DFT results

* (H3O)2H2P2O6 (space group Pccn): r2SCAN with spin–orbit coupling spin-splitting energy ΔE (VB) 0.00 meV, valence-band linear Rashba/Dresselhaus spin-splitting coefficient 0.00 eV Å, conduction band spin-splitting energy 0.00 meV, SOC-induced spin-splitting parameter α (conduction band) 0.00 eV Å
* SrLaAuSe3 (space group Cmcm): r2SCAN+rVV10 ΔE(VB1–VB2) 0.00 eV
* CuNdS$_{3}$Sr (space group Pnma, #62): DFT-r2SCAN ΔH$_{f}$ -1.92 eV atom⁻¹
* F$_{7}$IrYb (space group P2$_{1}$, #4): DFT-r2SCAN 2p-projected electron count per F site in the occupied bands 5.5, VBM-referenced center of mass of the occupied F 2p partial DOS -4.53 eV
* Cr$_{2}$NbO$_{9}$Sr$_{3}$ (space group P$\bar{3}$m1, #164): r2SCAN+U size of the Nb NMR quadrupolar coupling C$_{Q}$ 8.21 MHz, frequency of the uppermost Nb NQR line 1.36 MHz
* MnPt$_{3}$Zn$_{2}$ (space group P4/mmm, #123): DFT-r2SCAN incompressibility 191 GPa
* FeN (space group F$\bar{4}$3m, #216): DFT-r2SCAN incompressibility 168 GPa; vs observed: FeN (P63/mmc): bulk modulus = 185 GPa (single crystal, single-crystal synchrotron XRD in a diamond anvil cell)
* C$_{14}$H$_{26}$N$_{2}$O$_{8}$ (space group C2, #5): r2SCAN+rVV10 ΔE(VB1–VB2) 0.00 eV
* Cu5Zn5Ga2 (space group R-3m): DFT-r2SCAN 450 nm reflectance 61 %, 550 nm reflectance 59 %, 633 nm reflectance 61 %, 650 nm reflectance 61 %
* Cu$_{6}$GeS$_{8}$W (space group P6$_{3}$mc, #186): DFT-r2SCAN ΔE(VB1–VB2) 0.00 eV
* Cu$_{2}$InNiS$_{4}$ (space group I$\bar{4}$2m, #121): DFT-r2SCAN mean atoms-in-molecules (AIM) charge on Cu 0.59 e, mean atoms-in-molecules (AIM) charge on Ni 0.74 e, mean atoms-in-molecules (AIM) charge on In 1.31 e, mean atoms-in-molecules (AIM) charge on S -0.81 e
* CaHf$_{2}$P$_{3}$ (space group P$\bar{3}$m1, #164): DFT-r2SCAN reflectance dip wavelength 650 nm, dip reflectivity R$_{dip}$ 25 %